Simulation summary

KTaO3 (potassium tantalate) (space group Pm-3m) was studied in hybrid DFT (HSE06), where its calculated maximum gap around the Fermi energy equals 3.456 eV and its calculated gap between the highest occupied and lowest unoccupied levels equals 3.456 eV. Experiment gives KTaO3 (Pm-3m) a band gap of 3.6 eV (powder, diffuse reflectance absorption spectroscopy).
Within HSE06+D3(BJ), germanium substituting for molybdenum (Ge(Mo)) in 3R-molybdenum disulfide (substituted fraction x = 1/16) is found to have a calculated maximum gap around the Fermi energy of 0.807 eV, a calculated gap between the highest occupied and lowest unoccupied levels of 0.000 eV and a largest on-site spin moment of 0.252 μB.
Within DFT (PBEsol), cesium substituting for barium (Cs(Ba)) (site 2 of 4) in Ba5CrN5 (space group C2/m) (substituted fraction x = 1/20) is found to have a calculated maximum gap around the Fermi energy of 0.209 eV and a calculated gap between the highest occupied and lowest unoccupied levels of 0.000 eV.
chalcopyrite silver indium telluride was studied in r2SCANh, where its calculated maximum gap around the Fermi energy equals 1.085 eV and its calculated gap between the highest occupied and lowest unoccupied levels equals 1.085 eV. Experiment gives it a band gap of 0.99 eV (300 K, indirect, absorption).
Within M06-SX, ReSTe (space group F-43m) is found to have a calculated maximum gap around the Fermi energy of 0.889 eV and a calculated gap between the highest occupied and lowest unoccupied levels of 0.889 eV.
Within hybrid DFT (HSE06), hydrogen substituting for oxygen (H(O)) (site 1 of 4) in O7Sn2Sr3 (space group Cmcm) (substituted fraction x = 1/28) is found to have a calculated maximum gap around the Fermi energy of 3.482 eV, a calculated gap between the highest occupied and lowest unoccupied levels of 0.678 eV, a net spin magnetic moment per cell of 1 μB and a largest on-site spin moment of 0.100 μB.
Sulfur substituting for selenium (S(Se)) (next to 1 Al and 2 In) in AlCuIn4Se8 (space group P-42m) (6.25% S doping) was studied in DD-r2SCANH, where its calculated maximum gap around the Fermi energy equals 1.440 eV and its calculated gap between the highest occupied and lowest unoccupied levels equals 1.440 eV.
Within hybrid DFT (HSE06), oxygen substituting for fluorine (O(F)) (site 1 of 2) in F6Rb3Sb (space group R3) (substituted fraction x = 1/24) is found to have a calculated maximum gap around the Fermi energy of 2.344 eV, a calculated gap between the highest occupied and lowest unoccupied levels of 1.595 eV, a net spin magnetic moment per cell of 1 μB and a largest on-site spin moment of 0.399 μB.
Within r2SCAN0, NiO3Pt (space group R-3) (remark: not the ground state) is found to have a calculated maximum gap around the Fermi energy of 4.332 eV, a calculated gap between the highest occupied and lowest unoccupied levels of 4.332 eV and a largest on-site spin moment of 1.765 μB.
As2Cl2Hg3 (space group P-1) was studied in DD-r2SCANH, where its calculated maximum gap around the Fermi energy equals 1.785 eV and its calculated gap between the highest occupied and lowest unoccupied levels equals 1.785 eV.
Within hybrid DFT (HSE06), ClF6Na3Sn2 (space group R-3c) is found to have a calculated maximum gap around the Fermi energy of 4.226 eV and a calculated gap between the highest occupied and lowest unoccupied levels of 4.226 eV. Measurements on it find a band gap of 3.88 eV (UV-vis-NIR diffuse reflectance).
Within TPSSh, As2CsCu2Rb3 (space group Pm) is found to have a calculated maximum gap around the Fermi energy of 1.544 eV and a calculated gap between the highest occupied and lowest unoccupied levels of 1.544 eV.
Within DFT (PBEsol), a neutral Ga vacancy in OsGa2 (space group Fddd) (36-atom cell) is found to have a calculated maximum gap around the Fermi energy of 0.449 eV and a calculated gap between the highest occupied and lowest unoccupied levels of 0.000 eV.
Selenium substituting for phosphorus (Se(P)) in paraelectric PS3Sn (substituted fraction x = 1/8) was studied in HISS (remark: doubtful: the cells may differ in a second way, such as a distortion that only some of them made, so their differences needn't come from the stated change), where its calculated maximum gap around the Fermi energy equals 1.524 eV and its calculated gap between the highest occupied and lowest unoccupied levels equals 1.524 eV.
Within DFT (LDA), nitrogen substituting for oxygen (N(O)) (site 1 of 3) in Cd2Mn3O8 (space group C2/m) (substituted fraction x = 1/16) (remark: not the ground state) is found to have a calculated maximum gap around the Fermi energy of 0.443 eV and a calculated gap between the highest occupied and lowest unoccupied levels of 0.000 eV.
Within HSE03, chlorine substituting for sulfur (Cl(S)) (site 1 of 3) in K2S5Sn2 (space group C2/c) (substituted fraction x = 1/20) (remark: doubtful: the moment doesn't fit the electron count, so bands are partly filled on this k-mesh) is found to have a calculated maximum gap around the Fermi energy of 1.465 eV, a calculated gap between the highest occupied and lowest unoccupied levels of 0.000 eV, a net spin magnetic moment per cell of 0.506 μB and a largest on-site spin moment of 0.061 μB. In experiments on undoped K2S5Sn2 (monoclinic, C2/c), the band gap is 2.36 eV.
Within WC, a neutral chlorine-site vacancy (V(Cl)) in Cl6K3Sc (space group R-3) (30-atom supercell) is found to have a calculated maximum gap around the Fermi energy of 4.326 eV and a calculated gap between the highest occupied and lowest unoccupied levels of 0.000 eV.
Within DFT (r2SCAN), Cs2AsTe3 (space group P21/c) is found to have a calculated maximum gap around the Fermi energy of 1.076 eV and a calculated gap between the highest occupied and lowest unoccupied levels of 1.076 eV.
Calcium substituting for lanthanum (Ca(La)) in BaLa2S5Zn (space group I4/mcm) (substituted fraction x = 1/8) was studied in r2SCAN+D3(BJ), where its calculated maximum gap around the Fermi energy equals 1.995 eV and its calculated gap between the highest occupied and lowest unoccupied levels equals 0.000 eV.
Bismuth substituting for sulfur (Bi(S)) (next to 3 Mo) in MoS4W (space group P-6m2) (substituted fraction x = 1/16) was studied in r2SCAN+D3(BJ), where its calculated maximum gap around the Fermi energy equals 0.826 eV and its calculated gap between the highest occupied and lowest unoccupied levels equals 0.000 eV. In the lab, undoped MoS4W (alloy, P63/mmc) shows a band gap of 1.4 eV (photoluminescence at ambient conditions).
Within DFT (r2SCAN), zinc substituting for magnesium (Zn(Mg)) (4-fold site) in Mg2SiO4 (magnesium orthosilicate) (space group Cmc2_1) (substituted fraction x = 1/12) is found to have a calculated maximum gap around the Fermi energy of 5.100 eV and a calculated gap between the highest occupied and lowest unoccupied levels of 5.100 eV. In experiments on undoped Mg2SiO4 (forsterite, Pnma), the optical gap is 7.5 eV (single crystal, onset of absorption, possibly excitonic, band gap may be higher, optical transmission).
Within hybrid DFT (HSE06), a neutral antimony-site vacancy (V(Sb)) (site 2 of 4) in As2GaIn5Sb4 (space group P1) (36-atom supercell) is found to have a calculated maximum gap around the Fermi energy of 0.530 eV and a calculated gap between the highest occupied and lowest unoccupied levels of 0.000 eV.
Carbon substituting for nitrogen (C(N)) (site 3 of 4) in GaInN2 (space group Pc) (substituted fraction x = 1/16) was studied in DFT (PBEsol), where its calculated maximum gap around the Fermi energy equals 0.490 eV and its calculated gap between the highest occupied and lowest unoccupied levels equals 0.000 eV. When In0.5Ga0.5N (alloy, wurtzite, P63mc) is measured, the band gap is 1.75 eV (film, 295 K, optical absorption).
double perovskite La2O6PtZn was studied in hybrid DFT (HSE06), where its calculated maximum gap around the Fermi energy equals 3.399 eV and its calculated gap between the highest occupied and lowest unoccupied levels equals 3.399 eV.
Si substituting for Al (site 1 of 6) in Al2AsSb (space group Pm) (1 in 12) was studied in DFT (PBEsol), where its calculated maximum gap around the Fermi energy equals 0.246 eV and its calculated gap between the highest occupied and lowest unoccupied levels equals 0.000 eV.
Li2O (lithium oxide) (space group Fm-3m) was studied in SCAN+rVV10, where its calculated maximum gap around the Fermi energy equals 5.633 eV and its calculated gap between the highest occupied and lowest unoccupied levels equals 5.633 eV. Measurements on it find a band gap of 8.0 eV.
Mercury substituting for silver (Hg(Ag)) in AgCNO (space group P2_1/m) (substituted fraction x = 1/8) was studied in HISS, where its calculated maximum gap around the Fermi energy equals 2.343 eV, its calculated gap between the highest occupied and lowest unoccupied levels equals 1.466 eV, its net spin magnetic moment per cell equals 1 μB and its largest on-site spin moment equals 0.328 μB.
Within DFT (r2SCAN), platinum substituting for silver (Pt(Ag)) (site 1 of 2) in Ag2Fr2HfSe4 (space group C2) (substituted fraction x = 1/8) is found to have a calculated maximum gap around the Fermi energy of 1.051 eV and a calculated gap between the highest occupied and lowest unoccupied levels of 0.489 eV.
Within DD-RSH-CAM, rhombohedral yttrium oxychloride is found to have a calculated maximum gap around the Fermi energy of 7.649 eV and a calculated gap between the highest occupied and lowest unoccupied levels of 7.649 eV.
Tin substituting for aluminum (Sn(Al)) in AlInO3 (space group R3c) (substituted fraction x = 1/8) was studied in DFT (PBEsol), where its calculated maximum gap around the Fermi energy equals 2.057 eV and its calculated gap between the highest occupied and lowest unoccupied levels equals 0.000 eV.
Within B3PW91, phosphorus substituting for selenium (P(Se)) in CuKSe (space group P6_3/mmc) (substituted fraction x = 1/8) (remark: doubtful) is found to have a calculated maximum gap around the Fermi energy of 1.319 eV.
A neutral sulfur-on-tin antisite (S(Sn)) in PtS8Sn3 (space group R-3m) (24-atom supercell) was studied in r2SCAN50, where its calculated maximum gap around the Fermi energy equals 3.420 eV and its calculated gap between the highest occupied and lowest unoccupied levels equals 3.420 eV.